- KAg2AlF6 [R-3], Pb substituting for Al, 1 in 4: DFT-HSE06 substitution energy 7.49 eV
- CoPt [P4/nmm]: MACE-MPA-0 (machine-learned potential) volume 13.5 Å³ per atom [experiment: CoPt (P4/mmm): volume = 13.34 Å³/atom (diffraction)]
- purple plague (AuAl₂) [Fm-3m], Pb incorporated on the Al sublattice, 1 in 16: vdW-DF3-opt2 density of states within about 0.4 eV of the Fermi level 0.289 states/eV per atom
- D022 titanium trialuminide, In incorporated on the Ti sublattice, 1 in 16: vdW-DF3-opt1 (remark: doubtful: it includes the strain energy of another functional's geometry) substitution energy 2.82 eV